Ti2V2Mo5C9 in P-6m2
functional: r²SCAN
largest atomic moment: 0.62 μB
magnetisation: 0.00 T
size of the spin polarisation at Fermi level: 0.0 %
lead of parallel spins over the best other order: -11 meV per magnetic atom

CuH4BO4Cl in P4/n
functional: r²SCAN+rVV10
remark: the magnetic order is undecided
largest atomic moment: 0.74 μB
magnetisation: 0.00 T
lead of parallel spins over the best other order: 0.0 meV per magnetic atom

orthorhombic OsCrP in Pnma
functional: r²SCAN
largest atomic moment: 2.98 μB
magnetisation: 0.00 T
lead of parallel spins over the best other order: -238 meV per magnetic atom

CsTc2As2 in I4/mmm
functional: r²SCAN
remark: the magnetic order is undecided
largest atomic moment: 0.53 μB
magnetisation: 0.11 T
size of the spin polarisation at Fermi level: 3 %
lead of parallel spins over the best other order: 0.0 meV per magnetic atom

rhombohedral CrBe₂LiO₄ in R3̄m
functional: r²SCAN+U
largest atomic moment: 2.34 μB
magnetisation: 0.00 T
lead of parallel spins over the best other order: -116 meV per magnetic atom

hexagonal CrS in P6₃/mmc
functional: r²SCAN
largest atomic moment: 3.35 μB
magnetisation: 0.00 T
size of the spin polarisation at Fermi level: 0.0 %
lead of parallel spins over the best other order: -85 meV per magnetic atom
experimental value: CrS (monoclinic, C2/c): ordered moment = 3.4 μB (for Cr, neutron diffraction)

rhombohedral RhFeBaNaO₆ in R3
functional: r²SCAN+U
remark: the magnetic order is undecided
largest atomic moment: 3.87 μB
magnetisation: 0.00 T

cubic SnNi₄Zr in F4̄3m
functional: r²SCAN
remark: the magnetic order is undecided
largest atomic moment: 0.21 μB
magnetisation: 0.09 T
size of the spin polarisation at Fermi level: 24 %
lead of parallel spins over the best other order: 3 meV per magnetic atom

tetragonal WVCrO₆ in P4₂nm
functional: r²SCAN+U
largest atomic moment: 2.42 μB
magnetisation: 0.00 T
lead of parallel spins over the best other order: -5.9 meV per magnetic atom

K4NiO4 in P-1
functional: r²SCAN
largest atomic moment: 1.99 μB
magnetisation: 0.00 T
lead of parallel spins over the best other order: -5 meV per magnetic atom

orthorhombic RhNi₂LiO₄ in Cmmm
functional: r²SCAN+U
largest atomic moment: 1.66 μB
magnetisation: 0.00 T
lead of parallel spins over the best other order: -109 meV per magnetic atom

trigonal Ni₆H in P3̄1m
functional: r²SCAN
largest atomic moment: 0.68 μB
magnetisation: 0.67 T
size of the spin polarisation at Fermi level: 72 %
lead of parallel spins over the best other order: 21 meV per magnetic atom

orthorhombic CoNbGe in Pnma
functional: r²SCAN
remark: the magnetic order is undecided
largest atomic moment: 0.55 μB
magnetisation: 0.00 T
size of the spin polarisation at Fermi level: 0.0 %
lead of parallel spins over the best other order: -2.2 meV per magnetic atom

rhombohedral PtNi₂Ca in R3̄m
functional: GGA-PBE
largest atomic moment: 0.39 μB
magnetisation: 0.14 T
size of the spin polarisation at Fermi level: 19 %
lead of parallel spins over the best other order: 0.0 meV per magnetic atom

trigonal NiO₂H₂ in P3̄m1
functional: r²SCAN+rVV10
largest atomic moment: 1.68 μB
magnetisation: 0.00 T
lead of parallel spins over the best other order: -2.3 meV per magnetic atom
experimental value: ordered moment = 2 μB (beta, brucite type, powder, for Ni, neutron diffraction)

Mn3O7 in P-1
functional: r²SCAN+U
remark: the magnetic order is undecided
largest atomic moment: 2.58 μB
magnetisation: 0.10 T
lead of parallel spins over the best other order: -3 meV per magnetic atom

tetragonal ZrCrCuSe₄ in P4₁22
functional: r²SCAN+rVV10
largest atomic moment: 2.89 μB
magnetisation: 0.00 T
lead of parallel spins over the best other order: -2 meV per magnetic atom

K3Fe2Ge2S8 in P-1
functional: r²SCAN
largest atomic moment: 3.32 μB
magnetisation: 0.00 T
size of the spin polarisation at Fermi level: 0.0 %
lead of parallel spins over the best other order: -96 meV per magnetic atom

orthorhombic Cu₇GdLa in Cmc2₁
functional: GGA-PBE
largest atomic moment: 7.00 μB
magnetisation: 0.00 T
size of the spin polarisation at Fermi level: 0.0 %
lead of parallel spins over the best other order: -5 meV per magnetic atom

monoclinic OsO₂ in P2₁/c
functional: r²SCAN
largest atomic moment: 0.32 μB
magnetisation: 0.00 T
size of the spin polarisation at Fermi level: 0.0 %
lead of parallel spins over the best other order: -13.9 meV per magnetic atom

Mn3Fe2O6 in C2/m
functional: r²SCAN+U
largest atomic moment: 4.09 μB
magnetisation: 0.48 T
lead of parallel spins over the best other order: -151 meV per magnetic atom

L21 MnRh₂Ge
functional: r²SCAN
largest atomic moment: 3.87 μB
magnetisation: 1.06 T
size of the spin polarisation at Fermi level: 83 %
lead of parallel spins over the best other order: 48.2 meV per magnetic atom
experimental value: saturation moment per atom = 1.16 μB (L2_1 Heusler)

orthorhombic Mn₂VSi₆ in C222
functional: r²SCAN
largest atomic moment: 1.18 μB
magnetisation: 0.00 T
size of the spin polarisation at Fermi level: 0.0 %
lead of parallel spins over the best other order: -19 meV per magnetic atom

orthorhombic CrFeZnO₄ in Imma
functional: r²SCANh
largest atomic moment: 4.00 μB
magnetisation: 0.32 T
lead of parallel spins over the best other order: -37 meV per magnetic atom

monoclinic MoIrO₄ in P2₁
functional: r²SCAN
largest atomic moment: 0.43 μB
magnetisation: 0.00 T
lead of parallel spins over the best other order: -27 meV per magnetic atom

tetragonal MnLuSi in P4/nmm
functional: r²SCAN
largest atomic moment: 3.43 μB
magnetisation: 0.00 T
size of the spin polarisation at Fermi level: 0.0 %
lead of parallel spins over the best other order: -110 meV per magnetic atom
experimental value: MnLuSi (Pnma): ordered moment = 2.18 μB (for Mn, at 2 K, by neutron diffraction)

orthorhombic Au₂Gd₂La in Pbam
functional: r²SCAN
largest atomic moment: 7.21 μB
magnetisation: 0.00 T
size of the spin polarisation at Fermi level: 0.0 %
lead of parallel spins over the best other order: -22 meV per magnetic atom

orthorhombic CrNiF₄ in Cmmm
functional: r²SCAN+U
largest atomic moment: 3.17 μB
magnetisation: 0.32 T
lead of parallel spins over the best other order: -31 meV per magnetic atom

orthorhombic CoGe in Pnma
functional: r²SCAN
largest atomic moment: 1.02 μB
magnetisation: 0.00 T
lead of parallel spins over the best other order: -54.6 meV per magnetic atom

monoclinic V₂MnO₅ in C2/c
functional: r²SCAN+U
largest atomic moment: 4.10 μB
magnetisation: 0.88 T
lead of parallel spins over the best other order: 5 meV per magnetic atom

tetragonal Pd₂GdO₄ in I4₁/a
functional: r²SCAN
remark: the magnetic order is undecided
largest atomic moment: 6.88 μB
magnetisation: 0.00 T
size of the spin polarisation at Fermi level: 0.0 %
lead of parallel spins over the best other order: -1 meV per magnetic atom

orthorhombic Cr₂O₃F in Pmc2₁
functional: PBE+U
largest atomic moment: 2.30 μB
magnetisation: 0.87 T
size of the spin polarisation at Fermi level: 100 %
lead of parallel spins over the best other order: 23 meV per magnetic atom